NbPt3 (P21/m)
functional: HSE03
density of states within about 0.4 eV of the Fermi level: 0.367 states/eV per atom

GdNiGa4Ge2 (R-3m)
functional: MACE-MPA-0 (machine-learned potential)
bulk modulus: 68 GPa

Sc5Hf3As8 (R-3m)
functional: SevenNet-l3i5 (machine-learned potential)
lowest optical phonon at the zone centre (negative if imaginary): -39.57 cm⁻¹

C8H28F6N2O4V2 (P-1, no. 2), external pressure of 1 GPa
functional: r2SCAN+rVV10
net magnetic moment: 0.04 μB/atom

CaZrN2 (P4/nmm)
functional: r2SCAN
median energy of the optical transitions: 5.952 eV

Ni2GeSi (P4/nmm), -1.5% biaxial strain in the (001) plane
functional: r2SCAN
remark: doubtful
density of states within about 0.2 eV of the Fermi level: 0.280 states/eV per atom
energy relative to the unstrained cell: 5.032 meV/atom

LaCrGe3 (P63/mmc)
functional: PBE
largest spin moment on one atom: 1.530 μB
experimental value: ordered moment = 1.22 μB (for Cr, by neutron diffraction)

L10 NiPt, under biaxial strain of +2.4% in the (100) plane
functional: r2SCAN
density of states within about 0.2 eV of the Fermi level: 1.027 states/eV per atom
mean Fermi velocity: 4.019 10⁵ m/s
spin polarisation near the Fermi level: -64.92 %
largest spin moment on one atom: 0.969 μB
energy relative to the unstrained cell: 17.32 meV/atom
mean in-plane stress, positive in tension: 8.634 GPa
experimental value: unstrained Ni0.5Pt0.5 (alloy, Fm-3m): ordered moment = 0.28 μB (for Ni, magnetic diffuse neutron scattering)

Cs2GeCl2At2 (I4/mmm, no. 139)
functional: SCAN
volume: 40.0 Å³/atom

ScAl2CNO (R-3m, no. 166)
functional: TASK
mean electron effective mass: 0.70 m_e

Au3TaS3Te (R3m, no. 160)
functional: PBEsol
remark: without LO-TO splitting
highest zone-center phonon frequency: 380 cm-1

PtS (P42/mmc), +1.5% biaxial strain in the (001) plane, other dimensions held
functional: PBEsol
remark: without LO-TO splitting
highest zone-center phonon frequency: 460 cm-1

Au3Pd (I4/mmm, no. 139)
functional: HSE06
bulk modulus: 153 GPa

Cd3Hg2S3Te2 (I-4m2, no. 119)
functional: PBEsol
elastic constant C44: 15.98 GPa
Poisson's ratio (Hill average): 0.380
longitudinal speed of sound in a polycrystal: 3.315 km/s
transverse speed of sound in a polycrystal: 1.456 km/s
elastic Debye temperature: 160.1 K

orthorhombic CsPbBr3 (Pnma)
functional: PBEsol+D3(BJ)
remark: doubtful: it includes the strain energy of another functional's geometry
formation energy: -1.56 eV/atom

CuMnPO5 (P-1, no. 2)
functional: PBEsol
formation energy: -1.70 eV/atom